We ran r²SCAN+rVV10 on delta-TaN [Fm3̄m, No. 225] and found that its volume is 10.6 Å³/atom. In experiments on TaN (P6/mmm), the volume is 11.28 Å³/atom (diffraction).